Calculated properties

| formula | symmetry | system | method | remark | mean electron effective mass [electron masses] | measured |
|---|---|---|---|---|---|---|
| MgHg3Zn4S8 | Pm | +1.5% uniaxial strain along [100] | PBEsol | - | 0.11 | - |
| BiSb3Te6 | - | sheet | RPBE+D3 | - | 0.10 | - |
| scandium indium gallium sulfide ScInGa2S6 | P-3m1 | - | PBEsol | - | 0.23 | - |
| yttrium orthoaluminate | Imma | uniaxially strained by -1.5% along [100] | r²SCAN | - | 0.78 | - |
| baddeleyite (zirconium oxide) | - | (010) in-plane biaxial strain of -2.25% | WC | - | 1.20 | - |
| lead scandium vanadium oxide Pb2ScVO6 | Amm2 | - | RPBE | - | 1.46 | - |
| indium aluminum sulfide InAlS3 | Cm | - | PBE+D3(BJ) | - | 0.41 | - |
| YScAlN3 | Imm2 | - | PBEsol | doubtful | 0.28 | - |
| gallium aluminum nitride GaAlN2 | P3m1 | (0001) in-plane biaxial strain of -1.5% | vdW-DF2 | - | 0.26 | - |
| GaBP2 | P-4m2 | - | PBE | - | 0.26 | - |
| ZnSiO3 | Cm | +2% uniaxial strain along [001], other dimensions held | PBEsol | - | 0.31 | - |
| zinc indium gallium oxide Zn2InGaO5 | P63/mmc | (0001) in-plane biaxial strain of -1.5% | PBEsol | - | 0.19 | unstrained Zn2InGaO5 (P63/mmc): electron mass 0.2 m_e (Seebeck coefficient against carrier density) |
| MgZnSnGeO6 | R3 | at 6 GPa | RPBE | - | 0.27 | - |
| Sc2GaAlO6 | P-6m2 | -1.5% uniaxial strain along [1-100] | SCAN | - | 0.58 | - |
| HfSn3S6Se2 | Cm | - | GLLB-SC | - | 0.40 | - |
| mercury aluminum sulfide HgAl2S4 | I-4 | lattice fixed to that of HgGa2S4 | r²SCAN | - | 0.28 | - |
| barium monoxide | P4/nmm | - | PBE+D3(BJ) | - | 0.42 | BaO (phase not stated): electron mass 0.86 m_e (500 to 700 K, polaron, Hall mobility) |
| Pb3F5Br | Cmc21 | at 4.5 GPa | SCAN | doubtful | 0.93 | - |
| spinel sodium molybdate | - | uniaxially strained by +0.5% along [001] | LAK | doubtful | 4.78 | - |
| HZO | P21/m | [100], [010] shear strain component = +2.25% | PBE | - | 0.91 | - |
| MgMnSeTe | Pmm2 | - | PBEsol | not the ground state | 1.40 | - |
| Ge2SSe | P21/m | uniaxially strained by -0.75% along [010] | rev-vdW-DF2 | - | 0.26 | - |
| AuAlCl2Br2 | Cm | - | PBE+D3(BJ) | - | 0.25 | - |
| YGaAl2N4 | C2/m | +1% uniaxial strain along [100] | r²SCAN | - | 0.48 | - |
| Ba2Hf2O5S | I4/mmm | uniaxially strained by -0.75% along [110] | PBE | - | 0.43 | - |
| delafossite copper tantalum nitride | R-3m | (10-10) in-plane biaxial strain of +0.8% | PBE | doubtful | 0.39 | - |
| Al4Sb3P | P-43m | - | PBE+D3 | - | 0.21 | - |
| strontium hafnium zirconium oxide Sr2HfZrO6 | I4/m | (001) in-plane biaxial strain of -0.8% | PBEsol | - | 0.68 | - |
| yttrium scandium gallium nitride Y2ScGaN4 | R3m | - | SCAN | - | 0.33 | - |
| indium aluminum nitride InAl2N3 | Cmc21 | - | r²SCAN | - | 0.26 | - |
| lanthanum gallium telluride LaGaTe3 | P3m1 | - | PBE+D3(BJ) | - | 0.67 | - |
| Tl6SiGeF14 | Cmmm | (100) in-plane biaxial strain of +1.2% | PBEsol | - | 0.49 | - |